DFT results

With r²SCAN, we obtain for monoclinic V₂TiO₇ in C2/m an E_form of -2.7 eV/atom.
Calculations on monoclinic Al₂SiO₅ in C2/c with HSE06 yield a theoretical bandgap energy of 8.0 eV. In the lab, Al2SiO5 (Pnma) shows a band gap of 9.1 eV (single crystal, XPS valence edge plus core-level electron energy loss onset).
With r²SCAN, we obtain for tetragonal HgTi in P4/nmm a cell volume per atom of 19 A^3/atom. Measurements on HgTi (P4/mmm) find a volume of 18.29 Å³/atom (diffraction).
With r²SCAN, we obtain for trippkeite (CuAs₂O₄) a total magnetic moment per atom of 0.1 μB/atom. In the lab, it shows a net moment of 0.15 μB/atom (at 1.85 K, by SQUID magnetometry, on randomly oriented crystals).
Calculations on trigonal Al₂Zn₇Mg₁₂ in P3̄ with r²SCAN yield a crystallographic density Dx of 3.42 g/cc, an E_hull (compound itself excluded from the hull) of 40 meV per atom, an atomisation energy per atom of 1.86 eV/atom and a DOS(EF) of 0.34 per eV per atom.
With the study of doping limits (r²SCAN, against HSE06's band edges), we obtain for rhombohedral ScTlO₃ in R3̄ a Fermi-level limit for hole doping, measured upward from the top of the valence band of 1.21 eV and an E_CBM − E_pin for n-type doping of -0.10 eV.
Calculations on rhombohedral Mn₂LiSi₂Te₆ in R3̄ with r²SCAN yield a bulk modulus B of 25 GPa.
With r²SCAN, we obtain for triclinic MoTa₈Sr₁₅O₂₄N₈ in P1 a rigidity modulus of 65 GPa and a modulus of elasticity of 165 GPa.
With r²SCANh, we obtain for tetragonal CuAg₁₅P₁₆N₃₂ in I4̄ a total magnetic moment per atom of 0.0 μB/atom.
Calculations on an interstitial H atom in cubic Al₅AgSe₅S₃ in P4̄3m with the study of a defect (r²SCAN, against HSE06's band edges) yield an E_form (mid-gap Fermi level, growth conditions favoring the defect) of 1.63 eV.
With r²SCAN, we obtain for eta-Ti₃N₂ in R3̄m a cell volume per atom of 11 A^3/atom.
Calculations on the (0001) surface of GaSiTe in R-3m with band alignment in G0W0 (on r²SCAN's bands) yield a G0W0 ionization potential of 5.47 eV and an electron affinity χ at the G_0W_0 level of 3.82 eV.
With r²SCAN, we obtain for cubic AlBe₄Co in F4̄3m a total magnetic moment per atom of 0.0 μB/atom.
With r²SCAN, we obtain for the (20-25) surface of MoTeO6 in R-3 a surface energy γ of 0.8 J m⁻².
Calculations on orthorhombic Ta₂₉AsN₅₀ in Amm2 with r²SCAN yield a rigidity modulus of 107 GPa and a modulus of elasticity of 280 GPa.
With HSEsol, we obtain for CuP15 in P21 a theoretical bandgap energy of 2.0 eV.
Calculations on tetragonal Al₂GaV in I4̄m2 with r²SCAN+rVV10 yield a total magnetic moment per atom of 0.0 μB/atom.
With r²SCAN+U, we obtain for triclinic Bi₃LuO₆ in P1̄ a rigidity modulus of 18 GPa and a modulus of elasticity of 46 GPa.
Calculations on TaMo2Ga2B4 in P42/mmc with r²SCAN yield a rigidity modulus of 164 GPa and a modulus of elasticity of 404 GPa.
With r²SCAN, we obtain for KYNb2Cl12 in P4/mcc an ε∞ (r2SCAN) of 3.62.
With r²SCAN+rVV10, we obtain for orthorhombic SbBF₈ in Cmcm a rigidity modulus of 9 GPa and a modulus of elasticity of 22 GPa.
Calculations on Mg5Sn2Se3I8 in P-3m1 with DD-RSH-CAM with spin-orbit coupling yield a theoretical bandgap energy of 1.2 eV.
Calculations on the (010) face of orthorhombic ScRbO₂ in P2₁2₁2₁ with r²SCAN yield a surface energy γ of 1.1 J m⁻².
Calculations on Au3Ta7O19 in P63/m with HSE06 yield a theoretical smallest direct band-gap energy Eg,dir of 2.48 eV, a theoretical band gap with SOC of 1.89 eV, a crystallographic density Dx of 10.24 g/cc and an E_hull (compound itself excluded from the hull) of 81 meV per atom.
With HSE06, we obtain for trigonal InLaSbN in P3m1 an E_form of -0.7 eV/atom.
With r²SCAN, we obtain for tetragonal Be₃ZnSe₄ in I4̄2m a total magnetic moment per atom of 0.0 μB/atom.
With r²SCAN, we obtain for the (100) face of orthorhombic AlInO₃ in Pnma a surface energy γ of 0.7 J m⁻².
With r²SCAN, we obtain for the (210) surface of LaNiSi in P213 (no spin) a work function of 3.6 eV.
With r²SCAN, we obtain for LiSbO3 in R3c a bulk modulus B of 151 GPa.
With HSE06, we obtain for triclinic ordered BSe₀.₅S₀.₅ in P1̄ a theoretical smallest direct band-gap energy Eg,dir of 3.75 eV, a theoretical band gap with SOC of 3.53 eV, a crystallographic density Dx of 3.10 g/cc and an E_hull (compound itself excluded from the hull) of 6 meV per atom.
With r²SCAN, we obtain for tetragonal Al₂Rh₃Ti in P4/nmm a cell volume per atom of 14 A^3/atom.
With r²SCAN, we obtain for tetragonal MnLaGe in P4/nmm a cell volume per atom of 23 A^3/atom.